First-principles data

## La2Al2Br (R-3m, No. 166)
DFT-PBE results
density: 4.93 g/cm³
energy above competing phases: -15 meV/atom
cohesive energy: 4.24 eV/atom
states at Fermi level: 0.41 per eV per atom

## NaUO2Br2 (Amm2, No. 38)
r²SCAN+U results
largest atomic moment: 0.92 μB
magnetisation: 0.00 T
lead of parallel spins over the best other order: -17 meV per magnetic atom

## Sm3PbN (Pm-3m, No. 221)
DFT (r2SCAN) results
spin polarisation of the current, negative for the minority spin: 0.0 %

## Na3Mn2SbO6 (C2/m, No. 12)
DFT-PBE results
magnetic moment: 0.0 μB/atom

## C2H5OCl (P21, No. 4)
r²SCAN+D4 results
magnetic moment: 0.0 μB/atom

## CsAuSe (Cmcm, No. 63)
G₀W₀@HSE06 results
least direct gap by G0W0 from HSE06: 3.82 eV
excess of the least direct gap over the band gap by G0W0 from HSE06: 0.30 eV

## K4BeSb2 (R-3m, No. 166)
hybrid DFT (HSE06) results
volume: 41 Å³/atom

## LiPF6 (P-31c, No. 163)
DFT (r2SCAN) results
density: 3.10 g/cm³
energy above competing phases: 10 meV/atom
cohesive energy: 4.23 eV/atom
measured: LiPF6 (R-3): density = 2.84 g/cm³

## L10 PdZn (P4/mmm, No. 123)
DFT (r2SCAN) results
magnetic moment: 0.0 μB/atom

## RbMnCrSe2 (Cccm)
DFT (r2SCAN) results
density: 4.66 g/cm³
energy above competing phases: 32 meV/atom
cohesive energy: 3.49 eV/atom

## Ba3Hg2Cd6Zn4 (I4/mmm, No. 139)
DFT (r2SCAN) results
formation energy: -0.3 eV/atom

## Li2La6As7 (R-3, No. 148)
DFT (r2SCAN) results
density: 5.44 g/cm³
energy above competing phases: 100 meV/atom
cohesive energy: 4.64 eV/atom
states at Fermi level: 0.56 per eV per atom

## Sr2Co2O5 (Pm, No. 6)
r²SCAN+U results
calculated least direct gap: 1.75 eV

## CuMn2Cl6 (C2/m, No. 12)
r²SCAN+U results
magnetic moment: 1.0 μB/atom

## LaCuCl4 (I41/a, No. 88)
r²SCAN+rVV10 results
density: 4.01 g/cm³
energy above competing phases: 37 meV/atom
cohesive energy: 4.36 eV/atom

## RbSrBi (P4/nmm)
DD-RSH-CAM with spin-orbit coupling results
calculated band gap: 1.2 eV

## ThFe4Al8 (I4/mmm)
DFT (r2SCAN) results
formation energy: -0.4 eV/atom

## Rh6Al7 (R-3m, No. 166)
DFT-PBE results
magnetic moment: 0.0 μB/atom

## Ba2YInS5 (Cmc21, No. 36)
hybrid DFT (HSE06) results
calculated band gap: 2.7 eV

## Nb3IrB3 (C2/m, No. 12)
DFT-PBE results
volume: 12 Å³/atom

## KCN (R-3m)
hybrid DFT (HSE06) results
formation energy: -0.2 eV/atom
measured: KCN (Fm-3m): formation enthalpy = -28.1 kcal/mol, or -0.406 eV/atom (298 K)

## ZrPd3 (R-3m)
DFT (r2SCAN) results
formation energy: -0.8 eV/atom
measured: ZrPd3 (P63/mmc): formation enthalpy = -338 kJ/mol

## LiBO2 (Cmc21, No. 36)
hybrid DFT (HSE06) results
formation energy: -2.5 eV/atom
measured: LiBO2 (P21/c): formation enthalpy = -1032.2 kJ/mol (298.15 K)

## CaFe3Tc4O12 (Im-3)
DFT (r2SCAN) results
magnetic moment: 0.0 μB/atom

## HgGa2O2Se2 (P21)
DFT (r2SCAN) results
formation energy: -1.2 eV/atom

## CsGaCl4 (P21/m)
optB86b-vdW results
density: 3.10 g/cm³
energy above competing phases: -66 meV/atom

## RbTlO2 (R-3m, No. 166)
DFT (r2SCAN) results
formation energy: -1.1 eV/atom

## Fe(OH)3 (Pm, No. 6)
r²SCAN+rVV10 results
calculated least direct gap: 1.81 eV

## K2PdBrF3 (Amm2, No. 38)
DFT (r2SCAN) results
electronic permittivity by r2SCAN: 2.86

## Th2Mn2Ge2C (P42/nmc, No. 137)
DFT (r2SCAN) results
volume: 20 Å³/atom

## SiHF3 (P21/c, No. 14)
r²SCAN+D4 results
magnetic moment: 0.0 μB/atom

## Be3Sc2S6 (P2/m, No. 10)
DD-r²SCANH results
excess of the least direct gap over the band gap by DD-r2SCANH: 0.05 eV